Q: What does PBE+D3(BJ) give for ZnGePAs [#24] (uniaxial strain ε = +1% along [010])?
A: The theoretical band-gap energy is 0.51 eV.

Q: What does HSE06@PBE give for Cd₇ZnSe₈ [#156]?
A: The theoretical band-gap energy is 1.39 eV.

Q: What does HSE06@PBE give for zincblende gallium nitride (uniaxial strain ε = +0.75% along [111])?
A: The theoretical band-gap energy is 2.68 eV.
Experimentally, unstrained GaN (zincblende, F-43m) has a band gap of 3.3 eV (0 K, direct).

Task: estimate the PBE result for lead hafnate [#160] ((0001) biaxial strain, ε∥ = +2%, ε⊥ = 0).
Answer: theoretical band-gap energy 3.02 eV
In experiments on unstrained PbHfO3 (perovskite, Pbam), the band gap is 3.4 eV (optical measurement).

Task: estimate the HSE06@PBE result for HgMg2SeTe2 [I-4m2].
Answer: theoretical band-gap energy 1.44 eV

Q: What does PBEsol give for tin antimonide [#187] (lattice fixed to that of PbSb)?
A: The theoretical band-gap energy is 0.00 eV.
When unstrained SnSb (alloy, R-3m) is measured, the band gap is 0 eV (metallic, no gap).

Task: estimate the PBE result for Ni₃Pd [#65] (under 8 GPa pressure).
Answer: theoretical band-gap energy 0.00 eV

Task: estimate the PBEsol result for KBiO₂ [#166].
Answer: theoretical band-gap energy 0.86 eV

Task: estimate the r2SCAN result for TiSnSi₂O₈ [#143] (under 4.5 GPa pressure).
Answer: theoretical band-gap energy 4.34 eV

Task: estimate the PBEsol result for CaMg₂Pb [#123].
Answer: theoretical band-gap energy 0.00 eV

Q: What does GW (G0W0 from PBE) give for yttrium tantalate [#115]?
A: The theoretical band-gap energy is 3.81 eV.
Experiment gives YTaO4 (P2/c) an optical gap of 5.1 eV (at an unstated temperature, from absorption and luminescence, on a powder).

Task: estimate the rev-vdW-DF2 result for diamond cubic Si [Fd-3m].
Answer: theoretical band-gap energy 0.76 eV
As measured, it has a band gap of 1.12 eV (diamond cubic, 300 K, absorptance spectroscopy with Tauc analysis).

Task: estimate the GLLB-SC result for zincblende boron phosphide.
Answer: theoretical band-gap energy 1.82 eV
In experiments on it, the band gap is 2.0 eV (300 K).

Q: What does optB88-vdW give for GeSiC₂ [#187] (under 4 GPa pressure)?
A: The theoretical band-gap energy is 1.12 eV.

Task: estimate the HSE06@PBE result for tungsten trioxide [#221] (under biaxial strain of -0.5% in the (001) plane).
Answer: theoretical band-gap energy 2.21 eV
In the lab, unstrained WO3 (phase not stated) shows a band gap of 2.7 eV (indirect, approximate).

Q: What does PBE give for ZrOSe [#115] (lattice fixed to that of ZrOS) (remark: doubtful: it relaxed to a cell whose proportions differ from the given one's by over 8%)?
A: The theoretical band-gap energy is 0.76 eV.